Al2Ca2Te5 [P-3m1] / HSE12s / calculated smallest direct gap 1.073 eV
Cs6F2O8STe [F-43m], +3% biaxial strain in the (111) plane / HSE06 / calculated smallest direct gap 4.072 eV / energy relative to the unstrained cell 4.605 meV/atom / mean in-plane stress, positive in tension 1.043 GPa
CH4N2S [Pmc21], at 2 GPa / LDA / calculated smallest direct gap 3.094 eV
Pb4Se4SnTe [R3m] / HSE06 / calculated smallest direct gap 0.621 eV [measured: Pb4Se4SnTe (alloy, Fm-3m): band gap 0.14 eV (300 K, handbook value)]
C2H7N3S2 [P-1] / HSE06+D3 / calculated smallest direct gap 2.620 eV
Al4S2SiSn [I-4] / HSE06 / calculated smallest direct gap 1.862 eV / hole mass (harmonic mean over directions) 0.406 m_e
AlC4Cs2InO12 [P-1], on the lattice of Cs2AlGaC4O12 / HSE06 / calculated smallest direct gap 5.951 eV
Ba2HfSe4 [P21/m] / GLLB-SC / calculated smallest direct gap 3.994 eV
MgCdHg4Se2Te4 [C2] / r2SCAN / calculated smallest direct gap 1.597 eV
FH7Lu8O8 [R3m], at 20 GPa / r²SCAN+SOC / calculated smallest direct gap 3.349 eV
O11Sr4Zr4 [Amm2] / PBEsol (remark: doubtful: the gap is so narrow that the bands may be crossed or inverted) / calculated smallest direct gap 0.301 eV
Mo3S2Se4Te2W [Pm] / HSE06 / calculated smallest direct gap 0.837 eV